Q: What does MACE-MPA-0 (machine-learned potential) give for monoclinic ordered Hf0.25Zr0.25Ti0.5Se2 [Pm, monoclinic]?
A: The heat of formation is -1.09 eV/atom.

Q: What does LDA give for trigonal GaSbO4 [P3121, trigonal] (remark: doubtful)?
A: The hole effective mass (harmonic mean over directions) is 6.406 m₀.

Task: estimate the PBEsol result for cubic Au8Ca3 [Im-3m, cubic].
Answer: heat of formation -0.50 eV/atom

Task: estimate the PBEsol result for W2MoSi6 [C222] (+0.5% biaxial strain in the (001) plane).
Answer: theoretical energy gap 0.00 eV

Q: What does PBE give for orthorhombic W3TaO8 [Pmmm, orthorhombic] (-2.25% biaxial strain in the (100) plane)?
A: The cell volume per atom is 11.2 A^3/atom.

Task: estimate the PBEsol result for monoclinic ordered LiTa0.5Nb0.5O3 [C2, monoclinic] (-1% uniaxial strain along [010]).
Answer: effective mass of electrons 1.56 m₀

Task: estimate the PBEsol result for VMn [Pm-3m] (-3% biaxial strain in the (001) plane).
Answer: electronic DOS g(EF) 0.340 states/eV per atom, average electron speed at the Fermi level 5.448 10⁵ m/s, strain energy Es 41.44 meV per atom and ⟨σ∥⟩ (tension positive) -19.62 GPa

Q: What does PET-OMat-S+D3(BJ) (machine-learned potential) give for epsilon-In2S3 (-1% biaxial strain in the (10-10) plane)?
A: The cell volume per atom is 22.0 A^3/atom.
In experiments on unstrained In2S3 (R-3c), the volume is 21.83 Å³/atom (diffraction).

Q: What does SCAN give for trigonal WTaTi2N4 [P3m1, trigonal]?
A: The density of electronic states g(E) within roughly 0.2 eV on either side of the Fermi level is 0.389 states/eV per atom.

Task: estimate the PBEsol result for trigonal CSi3O8 [P3m1, trigonal].
Answer: cell volume per atom 15.2 A^3/atom

Q: What does r2SCAN+D3(BJ) give for monoclinic GaB3N4 [C2/m, monoclinic]?
A: The cell volume per atom is 10.0 A^3/atom.

Q: What does PBE give for hexagonal Ga2TlLa3Pd3 [P-6, hexagonal]?
A: The cell volume per atom is 23.4 A^3/atom.

Task: estimate the PBEsol result for tetragonal LiYO2 [I41/amd] (remark: doubtful).
Answer: hole effective mass (harmonic mean over directions) 0.905 m₀, shear modulus (VRH average) 50.63 GPa, VRH-averaged elastic modulus E 131.0 GPa, single-crystal elastic constant C44 50.23 GPa, νH 0.294 and polycrystalline P-wave velocity 6.402 km/s

Q: What does LDA give for Zr4SSe5Te2 [Pm]?
A: The theoretical energy gap is 0.00 eV.

Task: estimate the BLYP+D3 result for a 2D form of Sb2S3 (+1% biaxial strain in its plane).
Answer: EA 4.71 eV

Task: estimate the PET-OMAD-S (machine-learned potential) result for trigonal Al2Cr3TiC2 [P3m1, trigonal] (+2.4% uniaxial strain along [11-20]).
Answer: strain energy Es 4.961 meV per atom and axial stress under uniaxial loading (tensile positive) 5.761 GPa